| Formula | Space group | Method | Remark | Result | measured |
|---|---|---|---|---|---|
| orthorhombic dicobalt silicide | - | PBE0 | - | spin moment of Co 1.63 μB | - |
| cobalt disulfide | Pa-3 | revPBE | - | spin moment of Co 0.93 μB | ordered moment = 0.882 μB (pyrite type, single crystal, for Co, 20 K, unpolarised neutron diffraction) |
| trirutile cobalt antimonate | - | DFT-r2SCAN | - | spin moment of Co 2.57 μB | ordered moment = 3.3 μB (powder, for Co, neutron diffraction) |
| cobalt ferrite | Imma | r2SCAN+U | - | spin moment of Co 2.56 μB; spin moment of Fe 3.96 μB | - |
| stannite copper cobalt tin sulfide | - | rVV10 | - | spin moment of Co 1.94 μB | - |
| Heusler Co₂TiSn | Fm-3m | HSE06+D3 | - | spin moment of Co 1.48 μB; spin moment of Ti 0.49 μB | ordered moment = 1.03 μB (for Co, Moment per Co) |
| YCo3B2 | P6/mmm | PBE+D3 | - | spin moment of Co 0.00 μB | - |
| Ba2CoWO6 | Fm-3m | r2SCAN+D3 | - | spin moment of Co 2.61 μB | ordered moment = 2 μB (cubic double perovskite, rock-salt ordered, powder, for Co, 2 K, neutron diffraction) |
| spinel cobalt chromite | Fd-3m | rVV10 | - | spin moment of Co 2.23 μB; spin moment of Cr 2.31 μB | - |
| tricobalt tetrasulfide | Fd-3m | rVV10 | - | spin moment of Co 0.86 μB | - |
| CdCl2-type cobalt(II) chloride | - | r2SCAN+D3 | D3 may have made this false | spin moment of Co 2.60 μB | ordered moment = 3.1 μB (rhombohedral, for Co, neutron diffraction) |
| alpha-cobalt iodide | P-3m1 | revPBE+D3 | D3 may have made this false | spin moment of Co 1.34 μB | - |